Computed values

* L12 TiCo3 (Pm-3m): LDA magnetic moment 0.00 μB per atom
* scandium sesquiselenide, freestanding sheet, 2L, θ = 0°, Se aligned over a deeper Se atom: mTASK ionization energy 6.87 eV
* scandium sesquitelluride (I4₁md): SevenNet-0 (machine-learned potential) volume 45.2 Å³ per atom; vs measured: Sc2Te3 (Fddd): volume = 29.41 Å³/atom (298 K, diffraction)
* AsAuBa₂ (Fm3̄m): SevenNet-0 (machine-learned potential) volume 32.9 Å³ per atom
* CoPd3 (P63/mmc): GGA-PBEsol formation energy 0.06 eV per atom
* β-CCuNS (R3m): LDA (remark: doubtful: it includes the strain energy of another functional's geometry) formation energy 0.14 eV per atom
* PdPtZr₆ (Pm3̄): PET-OMat-S (machine-learned potential) volume 20.5 Å³ per atom
* AlCd₂Rh₄Ti (P4/mmm): MS-B86bl density of states within about 0.4 eV of the Fermi level 0.279 states/eV per atom
* AgCdNaSSe (P3m1), 1/1 SL: GGA-PBEsol elastic constant C44 9.71 GPa, highest zone-centre vibration of the computed cell 196.7 cm⁻¹, Poisson's ratio (Hill average) 0.338, longitudinal speed of sound in a polycrystal 3.183 km/s, transverse speed of sound in a polycrystal 1.573 km/s, elastic Debye temperature 187.0 K
* GeLi₂Lu₂Pd₂Si (P3m1), 3/3 SL: GGA-PBEsol (remark: doubtful) mean electronic relative permittivity 21.03, long-wavelength refractive index (mean over directions) 4.586
* CoGe₄La₂PdSi₂ (P4mm), 2/2 SL: HSE (remark: doubtful: it includes the strain energy of another functional's geometry) formation energy -0.65 eV per atom
* AuLiPd (Imma), 1/1 SL: rSCAN (remark: doubtful: it includes the strain energy of another functional's geometry) formation energy -0.32 eV per atom
* Ni₄RhTi (F4̄3m): optB88-vdW formation energy -0.29 eV per atom
* Cs2AuCuTe2 (C2/m): HSE formation energy -0.79 eV per atom
* 1T-tantalum(IV) selenide: BEEF-vdW volume 23.9 Å³ per atom; vs measured: TaSe2 (P63/mmc): volume = 21.58 Å³/atom (diffraction)
* Co₂NbPt₂Ru₂Ta (Pmmm), 1/1 SL: revTPSS density of states within about 0.4 eV of the Fermi level 0.732 states/eV per atom
* Ca₂CdS₂Se₂Zn (Pmm2), 1/1 SL: SCAN0 computed band gap 3.52 eV
* PtZn3 (I4/mmm): GGA-PBEsol formation energy -0.40 eV per atom
* AgCu2 (Cmcm): r²SCAN (remark: doubtful: it includes the strain energy of another functional's geometry) formation energy 0.11 eV per atom
* As₂GaH₂InRb₂ (P3m1), 3/3 SL: HSE computed band gap 0.96 eV
* Fe₂InY₂ (Cmmm): PET-OMat-S (machine-learned potential) formation energy -0.21 eV per atom
* Cu₃In (P6₃/mmc): PBEsol+D3 density of states within about 0.4 eV of the Fermi level 0.311 states/eV per atom
* AlInPt (P4/nmm), 1/1 SL: HSE density of states within about 0.4 eV of the Fermi level 0.331 states/eV per atom
* PtAg3 (Pm-3m): LDA reflectance at 589 nm 60.23 %, refractive index at 589 nm 1.849, extinction coefficient at 589 nm 3.237, refractive index at 193 nm 1.100, extinction coefficient at 193 nm 1.405